{"formula": "Hf3NbPd8", "sg": "Immm", "xc": "PET-MAD-S 1.6 (machine-learned potential)", "lowest ω_opt(Γ) (< 0 if imaginary) [cm⁻¹]": -34.35}
{"formula": "Al1 Be2 Cu1 Te4", "sg": "I-42m", "case": "at 1.5 GPa", "xc": "GGA-PBEsol", "lowest ω_opt(Γ) (< 0 if imaginary) [cm⁻¹]": 73.26, "average ε_∞": 8.690, "polarization-averaged long-wavelength refractive index": 2.948}
{"formula": "Cu2 In1 Mg3", "sg": "P4/mmm", "case": "on the lattice of Mg3Au2In", "xc": "HSE", "lowest ω_opt(Γ) (< 0 if imaginary) [cm⁻¹]": 67.91}
{"formula": "Al3 P3 S3 Tl2", "sg": "Pm", "xc": "r²SCAN", "lowest ω_opt(Γ) (< 0 if imaginary) [cm⁻¹]": 29.65}
{"formula": "ordered Mg0.4Cd0.6S0.8Te0.2", "sg": "R3m", "xc": "MACE-MPA-0 (machine-learned potential)", "lowest ω_opt(Γ) (< 0 if imaginary) [cm⁻¹]": 27.14}
{"formula": "Cs2 O2 S2 W1", "sg": "C2/c", "case": "-1.5% biaxial strain in the (001) plane", "xc": "GGA-PBEsol", "lowest ω_opt(Γ) (< 0 if imaginary) [cm⁻¹]": 23.43, "average ε_∞": 3.397, "polarization-averaged long-wavelength refractive index": 1.843}
{"formula": "Li2 O1", "sg": "Pnma", "case": "+2.4% biaxial strain in the (001) plane, other dimensions held", "xc": "r2SCAN+D3(BJ)-ATM", "lowest ω_opt(Γ) (< 0 if imaginary) [cm⁻¹]": 159.2, "average ε_∞": 2.873, "polarization-averaged long-wavelength refractive index": 1.695, "measured": "unstrained Li2 O1 (Fm-3m): electronic permittivity = 2.68 (infrared reflectivity); unstrained Li2 O1 (antifluorite (C1), Fm-3m): refractive index = 1.644 (at 589 nm)"}
{"formula": "B1 In4 Sb5", "sg": "Imm2", "xc": "GGA-PBEsol", "lowest ω_opt(Γ) (< 0 if imaginary) [cm⁻¹]": 32.20}